Simulation summary

compound & space group & case & experiment & method & remark & result \\
\hline
BiAuO2 & Immm & - & - & r2SCAN & - & volume 18 Å³/atom \\
Mg2HfTe4 & P4_122 & (100)-oriented surface & - & r2SCAN+rVV10 & - & surface energy 0.5 J/m2 \\
SrCu2Al2 & I4/mmm & (112) surface & - & r2SCAN & - & work function 3.4 eV \\
BeCd7Si8As12P4 & P1 & - & - & B3LYP & - & volume 24 Å³/atom \\
Y2AlSiO5N & C2 & - & - & r2SCAN & - & density 4.20 g/cm³; energy above competing phases 40 meV/atom; cohesive energy 6.77 eV/atom \\
Mg3Al & Pm-3m & - & - & r2SCAN & - & density 2.01 g/cm³; energy above competing phases 24 meV/atom; cohesive energy 2.17 eV/atom; states at Fermi level 0.37 per eV per atom \\
ordered MgSe0.5S0.5 & P6_3/mmc & lithium replacing magnesium (Li_Mg) & - & r2SCAN, against HSE06's band edges & - & defect's deepest level, from the nearer band edge 0.36 eV; dopant acceptor level above the valence-band top 0.36 eV \\
delta-Y2Si2O7 & Pnma & - & Y2Si2O7 (C2/m): volume = 12.91 Å³/atom (100 K, diffraction) & HSE06 & - & volume 13 Å³/atom \\
Co7Al3 & C2/m & (310)-oriented surface & - & r2SCAN & - & work function 4.7 eV \\
ScTi6Ru7 & R-3 & - & - & r2SCAN & - & volume 15 Å³/atom \\
Na2Mo3O10 & C2/c & - & - & r2SCAN & - & net magnetic moment 0.0 μB/atom \\
SrAu & Cmcm & - & - & r2SCAN+rVV10 & - & net magnetic moment 0.0 μB/atom \\
Na2LiAl13Te20 & P1 & (1-10)-oriented surface & - & r2SCAN & may be polar & surface energy 0.2 J/m2 \\
Hg4Ti6Ta4O25 & C2 & (010)-oriented surface & - & r2SCAN+U & - & surface energy 0.8 J/m2 \\
VTe & P4/nmm & - & - & r2SCAN+rVV10 & - & density 5.83 g/cm³; energy above competing phases 307 meV/atom; cohesive energy 4.05 eV/atom \\
CsLaTi2O6 & P4/mmm & (001) surface & - & r2SCAN & - & ionization energy 4.4 eV \\